compound	space group	system	method	remark	result	experiment
PuRh3	Pm-3m	(111) biaxial strain, ε∥ = +3.6%, ε⊥ = 0	PET-OMat-S (machine-learned potential)	-	lowest zone-centre optic mode frequency (negative when imaginary) 86.89 cm-1	-
EuCuSBr	P4/nmm	-	HSE06	-	maximum local spin moment 6.715 Bohr magnetons	-
GeSb4S7	P-3m1	(0001)-plane biaxial strain: -0.75%	r2SCAN+rVV10	-	orientationally averaged effective hole mass (harmonic average) 0.549 m₀; E_strained − E_unstrained 1.050 meV per atom; mean in-plane stress σ∥ (positive = tensile) -0.909 GPa	-
MnMo7	P4/mmm	(100) biaxial strain, ε∥ = +1.6%, ε⊥ = 0	v2-sregTM	doubtful: the run may have ended in a false, metastable or unconverged electronic or spin state	magnetic moment 0.25 Bohr magnetons per atom	-
AgCuSe6	C2/m	(100)-plane biaxial strain: -2%	rev-vdW-DF2	-	average volume per atom 23.9 Å³/atom	-
Cr2GaN	R3m	ferromagnetic order	PBEsol+SOC	-	average DOS within approximately ±0.4 eV of the Fermi level 1.036 states/eV per atom; maximum local spin moment 0.298 Bohr magnetons; magnitude of the largest atomic orbital magnetic moment 0.002 Bohr magnetons	Cr2GaN (P63/mmc): ordered moment = 1.56 μB (for Cr, 6 K, neutron powder diffraction)
Ba2PtNiO6	Fm-3m	-	PBEsol+SOC	-	magnetic moment 0.35 Bohr magnetons per atom	-
CrFCl2	Immm	-	GW (G0W0@HSE06)	-	calculated energy band gap 5.02 eV	-